DFT results

Crystal, Symmetry, System, Method, Remark, Result, measured
PbCdSSe, #119, -, r2SCAN+rVV10, doubtful: it includes the strain energy of another functional's geometry, alloy formation enthalpy from the P4/mmm parent compounds Pb2SSe and Cd2SSe 29.73 meV per atom, -
cubic magnesium stannide, -, "neutral magnesium monovacancy, supercell of 24 atoms, under tin-rich conditions", PET-OMat-S (machine-learned potential), -, energy of formation 0.82 eV, -
IrNbTa2, #225, "neutral tantalum monovacancy, relative to the pure elements, supercell of 32 atoms", r2SCAN, -, energy of formation 3.53 eV, -
Al2Hf6CN, #12, -, PBEsol, -, DOS near EF (about ±0.4 eV) 0.533 states/eV per atom; alloy formation enthalpy from the Cmcm parent compounds Hf3AlN and Hf3AlC 0.024 meV per atom, -
GeSi9, #1, -, GFN1-xTB (tight binding), -, calculated largest energy gap near the Fermi level 0.514 eV; calculated highest occupied to lowest unoccupied eigenvalue gap 0.514 eV, -
Ru, -, "(10-10) film, about 12 Å thick, with Co for the outermost Ru", PBE, -, net magnetization 0.32 μ_B/atom, -
1T-tin diselenide, -, "2D sheet, number of layers: 2", PBE+rVV10L, -, calculated minimum vertical band gap 0.919 eV, bulk SnSe2 (P-3m1): smallest direct gap = 1.62 eV (optical measurement)
tin dioxide(0001) surface, #152, t_film = 8.3 Å, HSE06@PBE, -, EA 5.37 eV, SnO2 (P42/mnm): electron affinity = 4.45 eV
B20 MnSi, P213, -, LDA, doubtful: it includes the strain energy of another functional's geometry, formation energy -0.49 eV per atom, formation enthalpy = -0.314 eV/atom (298 K)
VTaTe5Se3, #1, -, PBE, -, formation energy -0.31 eV per atom, -
kesterite Cu2ZnSnSe4, I-4, "Pd substituting for Cu (site 1 of 2), 1 in 8", PBE, -, cell length a 5.760 Å; c 11.66 Å; mean dopant-site bond length (CN = 4) 2.504 Å; volume change per atom 0.722 %, -
ZrCuSiP, P4/nmm, "neutral P vacancy, 32-atom cell", r2SCAN, -, DOS near EF (about ±0.4 eV) 0.198 states/eV per atom, -
Mg2GeSiO6, #146, "neutral magnesium monovacancy (site 2 of 2), 40 atoms per supercell", vdW-DF2, -, calculated largest energy gap near the Fermi level 4.395 eV; calculated highest occupied to lowest unoccupied eigenvalue gap 0.000 eV, -
MnP-type platinum silicide, -, "gold atom occupying a platinum lattice site, 1-in-16 replacement", SCAN, doubtful: it includes the strain energy of another functional's geometry, substitutional energy 2.00 eV, -
Sn2RbKO3, #166, "neutral oxygen monovacancy, relative to the pure elements, supercell of 28 atoms", PBEsol, -, energy of formation 3.99 eV, -
B2Al3P4As, #160, "neutral antisite boron on the aluminum sublattice (site 3 of 3), relative to the pure elements, supercell of 40 atoms", PBEsol, -, energy of formation 0.58 eV, -
Ni4Pt3(1 0 0) surface, #12, t_film = 5.3 Å, r2SCAN, -, net magnetization 0.69 μ_B/atom, -
Hf3C2N, #139, "zirconium atom occupying a hafnium lattice site (next to 2 C and 4 N), 1-in-15 replacement", PBE, -, DOS near EF (about ±0.4 eV) 0.199 states/eV per atom, -
BiSbTe3, P21/m, "sheet, 2 layers", LDA, -, ionization energy 5.06 eV, -
GeSiO4(0 0 1) surface, #4, t_film = 21.4 Å, PET-MAD-S 1.6 (machine-learned potential), -, surface energy γ 1.70 J/m2, -
wurtzite magnesium selenide(11-20) surface, #186, t_film = 6.3 Å, HSE06@PBE, -, calculated energy gap 3.78 eV, "bulk MgSe (zinc blende, F-43m): band gap = 4.05 eV (300 K)"
TiZrSr2O6, #87, "yttrium atom occupying a zirconium lattice site, 1-in-4 replacement", optB88-vdW, doubtful: it includes the strain energy of another functional's geometry, substitutional energy 2.81 eV, -
Ga2PAs(0 0 1) surface, #12, t_film = 6.7 Å, LDA, -, ionization energy 5.07 eV, -
TiSi, Cmmm, "Ge substituting for Si, 12.5% Ge", PBE, -, DOS near EF (about ±0.4 eV) 0.629 states/eV per atom, -